First-principles data

Within r2SCAN, LiGa in P63/mmc is found to have a cell volume per atom of 16.9 Å³ per atom. When LiGa (Fd-3m) is measured, the volume is 14.67 Å³/atom (diffraction). RbKAuSb in Pmmn was studied in r2SCAN+rVV10, where its calculated bandgap equals 1.25 eV. Within LDA, MnNiSn in F-43m (compare: mixture) is found to have a calculated Eg (LDA) of 0.00 eV. EuZrN2 in R-3m was studied in r2SCAN, where its ΔEf equals -1.73 eV/atom. Ta4W3BH in Amm2 was studied in r2SCAN, where its cell volume per atom equals 14.5 Å³ per atom. NbCl4 (niobium(IV) chloride) in C2/m was studied in PBE, where its crystallographic density Dx equals 2.46 g/cc, its energy above the convex hull of competing phases equals -11 meV per atom and its E_coh per atom equals 3.89 eV/atom. Experiment gives NbCl4 (monoclinic, C2/m) a density of 3.2 g/cm³ (298 K). Within r2SCAN+U, CrSi2O6 in P42/mnm is found to have a maximum on-site magnetic moment of 1.77 μB, a magnetic polarization J of 0.31 T and an energy change from FM to the most stable non-FM ordering of 2 meV per magnetic atom. Within r2SCANh, CdS2O7 (cadmium pyrosulfate) in C2 is found to have a calculated smallest valence-to-conduction band separation at the same k-point of 6.08 eV, a crystallographic density Dx of 3.45 g/cc and an energy above the convex hull of competing phases of 15 meV per atom.